Simulation summary

Calculations on In4AlGaN6 (indium aluminum gallium nitride) (Pm, monoclinic) (uniaxial strain ε = -1% along [100]) with GFN1-xTB (tight binding) (remark: without LO-TO splitting) yield a highest Γ-point phonon frequency of 485 cm^-1.

With GGA-PBEsol, we obtain for In3Ga (Pm-3m) (on the lattice of Mg3Ga) (remark: without LO-TO splitting) a highest Γ-point phonon frequency of 170 cm^-1.

With GGA-PBEsol, we obtain for Sc2GaN3 (scandium gallium nitride) (I4/mmm, tetragonal) (at p = 3 GPa) (remark: without LO-TO splitting) a highest Γ-point phonon frequency of 659 cm^-1.

Calculations on ScSnTe (P4/nmm) (+1% biaxial strain in the (001) plane) with SevenNet-0 (machine-learned potential) (remark: without LO-TO splitting) yield a highest Γ-point phonon frequency of 189 cm^-1.

With r²SCAN, we obtain for famatinite Cu3SbS4 (+2.4% (100) biaxial strain) (remark: without LO-TO splitting) a highest Γ-point phonon frequency of 306 cm^-1. Experiment gives Cu3SbS4 (I-42m) a highest zone-centre phonon of 344 cm⁻¹ (film, Raman).

With r²SCAN, we obtain for intermetallic SrAgSn3 (I4mm, tetragonal) (remark: without LO-TO splitting) a highest Γ-point phonon frequency of 171 cm^-1.

With r²SCAN, we obtain for intermetallic LiPd2Cu9 (P-3m1, trigonal) (remark: without LO-TO splitting) a highest Γ-point phonon frequency of 407 cm^-1.

Calculations on GaAsSiTe (P3m1, trigonal) with SevenNet-l3i5+D3(BJ) (machine-learned potential) (remark: without LO-TO splitting) yield a highest Γ-point phonon frequency of 373 cm^-1.

With GGA-PBEsol, we obtain for Cs2LaBiTe4 (cesium lanthanum bismuth telluride) (P2/m, monoclinic) (remark: without LO-TO splitting) a highest Γ-point phonon frequency of 137 cm^-1.

With GGA-PBEsol, we obtain for LiGaSTe (I212121) (remark: without LO-TO splitting) a highest Γ-point phonon frequency of 349 cm^-1.

With GGA-PBEsol, we obtain for YTaGe (yttrium tantalum germanide) (P4/nmm, tetragonal) (remark: without LO-TO splitting) a highest Γ-point phonon frequency of 211 cm^-1.

Calculations on Cu3Au-type Pt3Pb with WC (remark: without LO-TO splitting) yield a highest Γ-point phonon frequency of 155 cm^-1.

With GGA-PBEsol, we obtain for intermetallic Y2CuAu (Fm-3m, cubic) (keeping the Y2CuGa lattice) (remark: without LO-TO splitting) a highest Γ-point phonon frequency of 164 cm^-1.

Calculations on TlAlF4 (thallium aluminum fluoride) (P4/mmm, tetragonal) with GGA-PBEsol (remark: without LO-TO splitting) yield a highest Γ-point phonon frequency of 622 cm^-1.

With r²SCAN, we obtain for Cd2HgSe3 (cadmium mercury selenide) (Cc, monoclinic) (+0.75% (001) biaxial strain) (remark: without LO-TO splitting) a highest Γ-point phonon frequency of 184 cm^-1.

With PET-OMat-S (machine-learned potential), we obtain for CaRu2GeAs (I4mm, tetragonal) (+1% (100) biaxial strain) (remark: without LO-TO splitting) a highest Γ-point phonon frequency of 275 cm^-1.

With PET-OMAD-S (machine-learned potential), we obtain for cubic perovskite BaNbO3 (remark: without LO-TO splitting) a highest Γ-point phonon frequency of 523 cm^-1.

With EAM (force field), we obtain for intermetallic ZrTaW8 (P-1, triclinic) (remark: without LO-TO splitting) a highest Γ-point phonon frequency of 259 cm^-1.

Calculations on Sr3Sc2Ag2O5Se2 (I4/mmm, tetragonal) with r²SCAN (remark: without LO-TO splitting) yield a highest Γ-point phonon frequency of 755 cm^-1.

Calculations on CaOCl (C2/m, monoclinic) with HSE06+D3 (remark: without LO-TO splitting) yield a highest Γ-point phonon frequency of 956 cm^-1.

With PET-MAD-S 1.6 (machine-learned potential), we obtain for TlVF6 (thallium vanadium fluoride) (R-3m, rhombohedral) (keeping the TlTaF6 lattice) (remark: without LO-TO splitting) a highest Γ-point phonon frequency of 653 cm^-1.

With DFT-LDA, we obtain for intermetallic Ti2Ag (I4/mmm, tetragonal) (remark: without LO-TO splitting) a highest Γ-point phonon frequency of 296 cm^-1.

With HSE, we obtain for intermetallic WRh2Al3 (P4/mmm, tetragonal) (remark: without LO-TO splitting) a highest Γ-point phonon frequency of 416 cm^-1.

Calculations on MgCd2Hg3Te6 (P3m1) with GGA-PBEsol (remark: without LO-TO splitting) yield a highest Γ-point phonon frequency of 252 cm^-1.

Calculations on LuNi2Si2 (lutetium nickel silicide) (I4/mmm, tetragonal) (uniaxial strain ε = -1% along [100]) with GGA-PBEsol (remark: without LO-TO splitting) yield a highest Γ-point phonon frequency of 438 cm^-1.

Calculations on BaLu2O4 (barium lutetium oxide) (Fd-3m, cubic) with HSE (remark: without LO-TO splitting) yield a highest Γ-point phonon frequency of 592 cm^-1.

Calculations on Li2H4O2BrI (Pmm2, orthorhombic) (uniaxial strain ε = -0.5% along [001]) with DFT-LDA (remark: without LO-TO splitting) yield a highest Γ-point phonon frequency of 3300 cm^-1.

Calculations on intermetallic TaMn4Ru (F-43m, cubic) (+1% (111) biaxial strain) with MACE-MPA-0 (machine-learned potential) (remark: without LO-TO splitting) yield a highest Γ-point phonon frequency of 159 cm^-1.

Calculations on GaAl2P3 (gallium aluminum phosphide) (I-4m2, tetragonal) (-2% (001) biaxial strain) with r²SCAN (remark: without LO-TO splitting) yield a highest Γ-point phonon frequency of 476 cm^-1.

With GGA-PBEsol, we obtain for BiInF4 (bismuth indium fluoride) (C2/c, monoclinic) (keeping the LuInF4 lattice) (remark: without LO-TO splitting) a highest Γ-point phonon frequency of 471 cm^-1.

With r²SCAN, we obtain for Hg2Zn4SeTe5 (P3m1, trigonal) (remark: without LO-TO splitting) a highest Γ-point phonon frequency of 217 cm^-1.

Calculations on NiPtAs2 (P-3m1) with HSEsol (remark: without LO-TO splitting) yield a highest Γ-point phonon frequency of 260 cm^-1.